RPBE+D3 predicts that CaZn$_2$P$_2$ (#164) has a hole mass (harmonic mean over directions) of 0.232 m_e.

Experiment gives GaP (F-43m) a hole mass of 0.6 m_e (weighted average). vdW-DF2 predicts that GaP has a hole mass (harmonic mean over directions) of 0.208 m_e.

DFT-LDA gives CaCAs$_2$ (#166) a hole mass (harmonic mean over directions) of 0.149 m_e, an elastic constant C11 of 34.74 GPa, an elastic constant C12 of 26.97 GPa, an elastic constant C13 of 32.70 GPa and an elastic constant C33 of 78.63 GPa.

DFT-LDA predicts that Cs$_2$AgSbCl$_6$ double perovskite (at 2 GPa) has a hole mass (harmonic mean over directions) of 0.353 m_e.

GGA-PBEsol predicts that ordered Ga$_{0.75}$Al$_{0.25}$P (#160) has a hole mass (harmonic mean over directions) of 0.234 m_e, a shear modulus (Hill average) of 51.30 GPa, a Young's modulus (Hill average) of 128.3 GPa, an elastic constant C11 of 163.1 GPa and an elastic constant C12 of 51.74 GPa.

GGA-PBEsol gives cubic CaF$_2$ (+2% biaxial strain in the (111) plane) a hole mass (harmonic mean over directions) of 1.947 m_e, an energy relative to the unstrained cell of 3.585 meV/atom and a mean in-plane stress, positive in tension of 2.496 GPa.

DFT-LDA predicts that chalcopyrite Ga$_{0.5}$Al$_{0.5}$As has a hole mass (harmonic mean over directions) of 0.145 m_e.

GGA-PBEsol predicts that B$_3$P$_2$Sb (#44) has a hole mass (harmonic mean over directions) of 0.281 m_e.

In experiments on unstrained GaAs (F-43m), the hole mass is 0.45 m_e (300 K). PBE+D3(BJ) predicts that GaAs (+0.75% shear strain between [110] and [001]) has a hole mass (harmonic mean over directions) of 0.069 m_e, an energy relative to the unstrained cell of 0.221 meV/atom and a shear stress of 0.408 GPa.

In the lab, InP (F-43m) shows a hole mass of 0.6 m_e (300 K), a shear modulus of 34.3 GPa (isotropic average of measured elastic constants), a Young's modulus of 89 GPa, a C11 of 102.2 GPa (single crystal, 298 K), a C12 of 56.1 GPa (zincblende, 300 K) and a C44 of 45.6 GPa (zincblende, 300 K). GGA-PBEsol predicts that zinc-blende InP (F-43m) has a hole mass (harmonic mean over directions) of 0.112 m_e, a shear modulus (Hill average) of 31.99 GPa, a Young's modulus (Hill average) of 82.64 GPa, an elastic constant C11 of 93.25 GPa, an elastic constant C12 of 52.50 GPa and an elastic constant C44 of 43.30 GPa.

rev-vdW-DF2 gives ScCuS$_2$ (#156) (+1.6% uniaxial strain along [0001]) a hole mass (harmonic mean over directions) of 0.482 m_e, an energy relative to the unstrained cell of 1.690 meV/atom and a uniaxial stress, positive in tension of 1.910 GPa.

r²SCAN predicts that half-Heusler HfPtGe has a hole mass (harmonic mean over directions) of 0.310 m_e.

PBEsol+D3(BJ) predicts that rock salt CaS has a hole mass (harmonic mean over directions) of 0.446 m_e.

GGA-PBE gives AlBAs$_2$ (#156) (remark: doubtful: the gap is so narrow that the bands may be inverted) a hole mass (harmonic mean over directions) of 0.216 m_e.

rSCAN predicts that ZrSiC$_2$ (#156) (remark: doubtful) has a hole mass (harmonic mean over directions) of 0.419 m_e.

GGA-PBEsol gives zinc-blende BP (F-43m) (+1.5% biaxial strain in the (110) plane, other dimensions held) a hole mass (harmonic mean over directions) of 0.278 m_e, an energy relative to the unstrained cell of 7.077 meV/atom and a mean in-plane stress, positive in tension of 6.414 GPa.

GGA-PBE gives rhombohedral BaTiO$_3$ (+3% uniaxial strain along [0001]) (remark: doubtful) a hole mass (harmonic mean over directions) of 1.280 m_e.

PBE+D3 predicts that Cs$_3$Bi (#225) (remark: doubtful: the gap is so narrow that the bands may be inverted) has a hole mass (harmonic mean over directions) of 0.668 m_e.

r²SCAN gives InB$_3$N$_4$ (#215) (+0.75% biaxial strain in the (001) plane) a hole mass (harmonic mean over directions) of 0.912 m_e, an energy relative to the unstrained cell of 1.261 meV/atom and a mean in-plane stress, positive in tension of 3.697 GPa.

GLLB-SC gives antifluorite Li$_2$Se (+1% biaxial strain in the (001) plane) a hole mass (harmonic mean over directions) of 0.675 m_e.

GGA-PBEsol gives InAlO$_3$ (#160) (+1.2% biaxial strain in the (0001) plane) (remark: doubtful) a hole mass (harmonic mean over directions) of 1.629 m_e.

r²SCAN predicts that AlBP$_2$ (#115) (at 20 GPa) has a hole mass (harmonic mean over directions) of 0.313 m_e.

GGA-PBE gives CsO (#194) (remark: doubtful) a hole mass (harmonic mean over directions) of 1.857 m_e.

PBE+D3 gives 2H-SnS2 (P-3m1) (+1% biaxial strain in the (0001) plane, other dimensions held) (remark: doubtful) a hole mass (harmonic mean over directions) of 0.568 m_e.

r²SCAN gives B6P (R-3m) (-1.2% biaxial strain in the (0001) plane) (remark: doubtful) a hole mass (harmonic mean over directions) of 0.617 m_e.

GGA-PBEsol gives LiF (Fm-3m) (+0.5% biaxial strain in the (111) plane) (remark: doubtful) a hole mass (harmonic mean over directions) of 2.300 m_e.

rSCAN predicts that Li$_3$As (#225) (on the lattice of Li3Sb) has a hole mass (harmonic mean over directions) of 0.318 m_e.

GGA-PBEsol gives ordered Hf$_{0.75}$Ti$_{0.25}$NiSn (#215) a hole mass (harmonic mean over directions) of 0.654 m_e, a shear modulus (Hill average) of 81.28 GPa, a Young's modulus (Hill average) of 204.2 GPa, a highest zone-centre vibration of the computed cell of 245.5 cm⁻¹, an energy of mixing from HfNiSn and TiNiSn in the F-43m structure of 7.696 meV/atom and a Poisson's ratio (Hill average) of 0.256.

r²SCAN predicts that NaN$_3$ (#166) has a hole mass (harmonic mean over directions) of 2.132 m_e.

GGA-PBE gives La$_4$O$_4$SeS (#12) a hole mass (harmonic mean over directions) of 1.198 m_e, a highest zone-centre vibration of the computed cell of 443.4 cm⁻¹ and an energy of mixing from La2O2S and La2O2Se in the P-3m1 structure of 4.625 meV/atom.

r²SCAN predicts that rock salt CsF (at 2 GPa) has a hole mass (harmonic mean over directions) of 1.731 m_e.

r²SCAN gives HfNiGe (#216) (-1.2% biaxial strain in the (001) plane) a hole mass (harmonic mean over directions) of 0.480 m_e, an energy relative to the unstrained cell of 4.815 meV/atom and a mean in-plane stress, positive in tension of -3.822 GPa.